Simulation summary

Hf2TiV2Se10 [P-3m1] by rVV10 => lattice constant a 3.647 Å, lattice constant c 30.27 Å, density 6.174 g/cm³, mean distance to the nearest neighbour 2.618 Å
C3H20N4O10 [Fmm2] by r2SCAN+D3(BJ) => lattice constant a 6.975 Å, lattice constant b 15.76 Å, lattice constant c 10.49 Å, density 1.568 g/cm³, mean distance to the nearest neighbour 1.091 Å, shortest distance from O to its first shell of neighbours 0.976 Å; vs experiment: a = 7.192, b = 15.891, c = 10.491 Å (diffraction, on the paper's own axes)
Hf2TaSnS8 [P3m1] by r2SCAN+rVV10 => lattice constant a 3.574 Å, lattice constant c 23.62 Å, density 5.803 g/cm³, mean distance to the nearest neighbour 2.529 Å
Au5Sn [C2/m] by DFT (r2SCAN) => lattice constant a 5.139 Å, lattice constant b 8.809 Å, lattice constant c 5.140 Å, density 16.55 g/cm³, mean distance to the nearest neighbour 2.925 Å, β of the conventional cell 107.9 °; vs experiment: Au5Sn (ζ', hcp, R32): density 17.08 g/cm³
Al6PSb5 [Pmmm], external pressure of 1.5 GPa by DFT (r2SCAN) => lattice constant a 3.185 Å, lattice constant b 7.143 Å, lattice constant c 10.79 Å, density 5.423 g/cm³, mean distance to the nearest neighbour 2.850 Å, shortest distance from P to its first shell of neighbours 2.600 Å
BeSb2 [P21/c], external pressure of 5 GPa by hybrid DFT (HSE06) => lattice constant a 9.302 Å, lattice constant b 7.855 Å, lattice constant c 8.128 Å, density 5.788 g/cm³, mean distance to the nearest neighbour 2.367 Å, mean distance from the Sb site to its 4 nearest neighbours 2.572 Å
ordered Sc0.2In0.4Ga0.4N [Immm] by DFT (r2SCAN) => lattice constant a 3.142 Å, lattice constant b 4.540 Å, lattice constant c 15.69 Å, density 7.186 g/cm³, mean distance to the nearest neighbour 2.184 Å
LiAgScAlSe4 [C2] by hybrid DFT (HSE06) => lattice constant a 8.476 Å, lattice constant b 11.36 Å, lattice constant c 5.987 Å, density 4.094 g/cm³, mean distance to the nearest neighbour 2.473 Å
Pb3CdS2Se2 [R3m], -2.25% biaxial strain in the (11-20) plane by hybrid DFT (HSE06) => lattice constant a 4.157 Å, lattice constant c 40.25 Å, density 7.725 g/cm³, mean distance to the nearest neighbour 2.843 Å, shortest distance from Pb to its first shell of neighbours 2.893 Å, longest distance from Pb to its first shell of neighbours 3.045 Å
ZnAuSb [P63mc] by DFT (PBEsol) => lattice constant a 4.309 Å, lattice constant c 7.952 Å, density 9.977 g/cm³, mean distance to the nearest neighbour 2.666 Å, shortest distance from Zn to its first shell of neighbours 2.631 Å, longest distance from Zn to its first shell of neighbours 2.631 Å
CB4Cl6O [R3m], at 2 GPa by HSE06+D3 => lattice constant a 10.59 Å, lattice constant c 7.176 Å, density 2.029 g/cm³, mean distance to the nearest neighbour 1.606 Å, shortest distance from Cl to its first shell of neighbours 1.736 Å, longest distance from Cl to its first shell of neighbours 1.742 Å; vs experiment: CB4Cl6O (R3m) at ambient pressure: a = 11.15, c = 7.586 Å (292 K, diffraction)
CsNO2 [P3121] by DFT (r2SCAN) => lattice constant a 5.924 Å, lattice constant c 7.892 Å, density 3.716 g/cm³, mean distance to the nearest neighbour 1.721 Å; vs experiment: a = 5.867, c = 7.83 Å (neutron powder diffraction); CsNO2 (cubic, Pm-3m): density 3.5 g/cm³
HfZrRu2N4 [P3m1] by rev-vdW-DF2 => lattice constant a 3.181 Å, lattice constant c 11.77 Å, density 8.499 g/cm³, mean distance to the nearest neighbour 2.044 Å
Cd3ZnS2Te2 [R3m], -0.5% biaxial strain in the (0001) plane by hybrid DFT (HSE06) => lattice constant a 4.302 Å, lattice constant c 42.61 Å, density 5.265 g/cm³, mean distance to the nearest neighbour 2.545 Å, shortest distance from Cd to its first shell of neighbours 2.531 Å, longest distance from Cd to its first shell of neighbours 2.833 Å
Sn3Ge7Si2 [Cm] by DFT (r2SCAN) => lattice constant a 15.43 Å, lattice constant b 4.108 Å, lattice constant c 9.884 Å, density 5.074 g/cm³, mean distance to the nearest neighbour 2.489 Å, β of the conventional cell 105.9 °
Ag3HfF7 [Cm], +1.2% [100] uniaxial strain by DFT (r2SCAN) => lattice constant a 7.807 Å, lattice constant b 7.471 Å, lattice constant c 6.255 Å, density 6.704 g/cm³, mean distance to the nearest neighbour 2.131 Å, shortest distance from Ag to its first shell of neighbours 2.300 Å
cubic SrNbO3, external pressure of 15 GPa by DFT (r2SCAN) => lattice constant a 3.947 Å, density 6.170 g/cm³, mean distance to the nearest neighbour 2.137 Å, shortest distance from O to its first shell of neighbours 1.974 Å, longest distance from O to its first shell of neighbours 1.974 Å, change in volume -6.606 %; vs experiment: SrNbO3 (cubic perovskite, Pm-3m) at ambient pressure: a = 4.023 Å
ordered Hf1.5Zr3Ti1.5FeSe2 [P31m] by DFT (r2SCAN) => lattice constant a 7.422 Å, lattice constant c 6.922 Å, density 8.318 g/cm³, mean distance to the nearest neighbour 2.672 Å, shortest distance from Ti to its first shell of neighbours 2.795 Å, longest distance from Ti to its first shell of neighbours 3.490 Å
ordered Cd0.4Hg0.2Zn0.4Te [R3m], R3m-type order, 20% pairs of dissimilar atoms by DFT (r2SCAN) => lattice constant a 4.512 Å, lattice constant c 55.47 Å, density 6.082 g/cm³, mean distance to the nearest neighbour 2.735 Å
BaSrCuP2 [Cmc21] by DFT (r2SCAN) => lattice constant a 4.140 Å, lattice constant b 17.63 Å, lattice constant c 7.457 Å, density 4.276 g/cm³, mean distance to the nearest neighbour 2.638 Å, shortest distance from Sr to its first shell of neighbours 3.087 Å
Mo3Co3Ag [R3m], external pressure of 8 GPa by DFT (PBEsol) => lattice constant a 2.646 Å, lattice constant c 45.06 Å, density 10.44 g/cm³, mean distance to the nearest neighbour 2.544 Å, mean distance from the Ag site to its 12 nearest neighbours 2.663 Å
CsIn3 [I-4m2], -0.5% [001] uniaxial strain by hybrid DFT (HSE06) => lattice constant a 7.167 Å, lattice constant c 16.86 Å, density 5.491 g/cm³, mean distance to the nearest neighbour 3.188 Å, shortest distance from Cs to its first shell of neighbours 4.005 Å, longest distance from Cs to its first shell of neighbours 4.654 Å; vs experiment: unstrained CsIn3 (I-4m2): a = 7.047, c = 16.803 Å (diffraction)
ordered Hf3Co2Si1.5Ge1.5 [Amm2] by DFT (r2SCAN) => lattice constant a 12.84 Å, lattice constant b 3.833 Å, lattice constant c 9.991 Å, density 10.87 g/cm³, mean distance to the nearest neighbour 2.449 Å
Pd10CdGaAs2 [Pmmm], +0.5% (100) biaxial strain by DFT (r2SCAN) => lattice constant a 3.957 Å, lattice constant b 7.020 Å, lattice constant c 8.011 Å, density 10.42 g/cm³, mean distance to the nearest neighbour 2.571 Å, shortest distance from Cd to its first shell of neighbours 2.825 Å